First-principles data

compound & symmetry & case & method & remark & result & experiment \\
\hline
tetragonal LaVO4 & I41/amd & In substituting for V, 1 in 6 & DFT-HSE06 & doubtful: the cells may be in different spin or electronic states, so their differences needn't come from the stated change & computed largest spacing between adjacent energy levels near the Fermi level 3.993 eV & undoped LaVO4 (monoclinic monazite, P21/c): band gap = 3.4 eV (powder, 300 K, diffuse reflectance) \\
Mg2ScTaO6 & R3 & neutral Sc vacancy, 40-atom cell & DD-r²SCANH & - & computed highest occupied to lowest unoccupied eigenvalue gap 3.796 eV; total spin magnetic moment of the cell 3 Bohr magnetons; largest single-site spin moment (m_max) 0.803 Bohr magnetons & - \\
SrSnS2(010) & P2_1/m & 4.1-Å-thick slab & PBEsol+D3(BJ) & - & CBM depth below vacuum 2.36 eV & - \\
ZrTiSn(10-10) & P-62m & 12.9-Å-thick slab & r²SCAN+SOC & - & computed band gap 0.00 eV & - \\
Pd2In & Pnma & - & DFT-r2SCAN & - & heat of formation -0.57 eV per atom & formation enthalpy = -181.2 kJ/mol, or -0.6261 eV/atom (powder, 320 K, liquid-tin solution calorimetry) \\
HgZn2S2Se(11-20) & R3m & 9.8-Å-thick slab & HISS & - & E_vac − E_VBM 6.29 eV & - \\
Fe5Ga & C2/m & Zn substituting for Ga, 1 in 4 & DFT-r2SCAN & - & DOS within ~0.4 eV of E_F 0.538 states/eV per atom; spin polarization near the Fermi level -38.35 %; total spin magnetic moment of the cell 52.32 Bohr magnetons; largest single-site spin moment (m_max) 2.831 Bohr magnetons & - \\
CaPtGe & P31m & neutral Pt self-interstitial, supercell size: 27 atoms & DFT-HSE06 & - & DOS within ~0.4 eV of E_F 0.264 states/eV per atom & - \\
Ni2In-type MnCoGe & - & Au substitutional on Mn, substituted fraction x = 1/12 & DFT-r2SCAN & - & DOS within ~0.4 eV of E_F 0.490 states/eV per atom; spin polarization near the Fermi level -15.58 %; total spin magnetic moment of the cell 48.54 Bohr magnetons; largest single-site spin moment (m_max) 3.701 Bohr magnetons & - \\
Co7Pd2Ni & P3m1 & - & DFT-HSE06 & - & DOS within ~0.4 eV of E_F 0.345 states/eV per atom; spin polarization near the Fermi level -36.37 %; largest single-site spin moment (m_max) 2.205 Bohr magnetons & - \\
Ga3AlSb3As & Amm2 & - & DFT-PBEsol & - & computed band gap 0.00 eV & - \\
sodium hydrogen difluoride (NaHF2) & Pnnm & Cd substitutional on Na, substituted fraction x = 1/8 & DFT-r2SCAN & - & substitution energy E_sub 4.14 eV & - \\